* trigonal BaRhWO6 (P312): DFT-r2SCAN volume per atom 15.2 Å³/atom
* monoclinic Hg2Tl4SeS (P2/m): SG4 shear modulus (VRH average) 9.28 GPa, Hill-averaged Young's modulus 24.09 GPa, polycrystalline Poisson's ratio ν (Hill average) 0.298, longitudinal wave velocity of the polycrystalline aggregate 1.813 km s⁻¹, isotropic aggregate V_S 0.973 km s⁻¹, Debye temperature from elastic wave velocities 106.3 K
* rhombohedral LaNi12B6 (R-3m): DFT-r2SCAN electronic density of states near the Fermi level (within about 0.4 eV) 0.510 states/eV per atom, shear modulus (VRH average) 104.2 GPa, Hill-averaged Young's modulus 266.8 GPa, elastic stiffness constant C11 341.1 GPa, elastic stiffness constant C12 137.7 GPa, elastic stiffness constant C13 131.8 GPa
* rhombohedral CsBrF2 (R-3m), on the lattice of RbBrF2: LDA (VWN) calculated direct gap E_g,dir 3.040 eV
* orthorhombic SbNO (I212121): HSE06+BSE photon energy of the first optically allowed exciton resonance 2.240 eV
* trigonal Ta2TiSi2C5 (P3m1), at 20 GPa: r²SCAN+rVV10 calculated bandgap energy 0.00 eV
* hexagonal WCu5 (P-62m), on the lattice of WNi5: DFT-PBEsol electronic density of states near the Fermi level (within about 0.2 eV) 0.323 states/eV per atom
* Ba2BiTaO6 (R-3), at 6 GPa: GW (G0W0@PBEsol) optical absorption threshold at 10 per micron 4.101 eV, spectral reflectance at 589 nm 15.09 %, refractive index at 589 nm 2.270, extinction coefficient k at 589 nm 0.000, refractive index at 193 nm 2.746, extinction coefficient k at 193 nm 1.283
* hexagonal Fe3InSn2 (P6/mmm), at 4 GPa: DFT-PBEsol electronic density of states near the Fermi level (within about 0.4 eV) 0.594 states/eV per atom, maximum site-projected spin moment 1.811 μB
* orthorhombic Pb2GeBeTe4 (Cmmm): PET-OMat-S (machine-learned potential) lowest zone-center optical phonon frequency (negative if imaginary) -247.7 cm-1
* orthorhombic TiSTe (Aem2): rev-vdW-DF2 formation enthalpy -1.10 eV/atom
* Ba2TiSnO6 (P4/mmm): DFT-r2SCAN (remark: doubtful) hole effective mass (harmonic mean over directions) 1.162 m₀
* tetragonal LiAgGa2Se4 (I-4): MACE-MPA-0 (machine-learned potential) shear modulus (VRH average) 16.56 GPa, Hill-averaged Young's modulus 43.39 GPa, elastic stiffness constant C11 52.86 GPa, elastic stiffness constant C12 29.04 GPa, elastic stiffness constant C13 32.32 GPa, elastic stiffness constant C33 49.94 GPa
* trigonal In5Ga2SbN8 (P3m1), on the lattice of In5Ga2AlN8: DFT-r2SCAN calculated bandgap energy 0.00 eV
* rhombohedral Rb2KAu3Bi2 (R-3m), +1.5% shear strain between [0001] and [11-20]: DFT-HSE06 mean nearest-neighbour (NN) spacing 3.136 angstrom, shortest bond length from Rb to its first coordination sphere 3.591 angstrom, maximum distance from Rb to its first-shell neighbors 4.289 angstrom
* trigonal Cs2CeCl6 (cesium hexachlorocerate(IV)) (P-3m1): PET-OMat-S (machine-learned potential) volume per atom 35.5 Å³/atom; vs experiment: volume 32.48 Å³/atom (diffraction)
* tetragonal TiRh4Zn2Ge (P4/mmm): DFT-PBEsol elastic stiffness constant C33 257.9 GPa, elastic stiffness constant C44 99.00 GPa, polycrystalline Poisson's ratio ν (Hill average) 0.344, longitudinal wave velocity of the polycrystalline aggregate 5.581 km s⁻¹, isotropic aggregate V_S 2.723 km s⁻¹, Debye temperature from elastic wave velocities 383.1 K
* trigonal BaTiV2O8 (P-3m1): HSE12 calculated bandgap energy 4.19 eV
* tetragonal Cu2InGaSe4 (I-4): DFT-r2SCAN volume per atom 25.1 Å³/atom
* monoclinic Fe3Co2Ni (C2/m), at 9 GPa: vdW-DF-C09 total magnetic moment per atom 1.48 Bohr magnetons per atom
* orthorhombic Mn5Ni7 (Cmmm): DFT-r2SCAN total magnetic moment per atom 1.95 Bohr magnetons per atom
* orthorhombic Nb4Au (Fmmm): DFT-PBEsol volume per atom 17.3 Å³/atom
* monoclinic C2F4 (tetrafluoroethene) (P21/c), at 2 GPa: HSE06+D3 volume per atom 11.4 Å³/atom
* tetragonal Zr4PtCu (I422), +2% biaxial strain in the (100) plane: DFT-HSE06 electronic density of states near the Fermi level (within about 0.2 eV) 0.637 states/eV per atom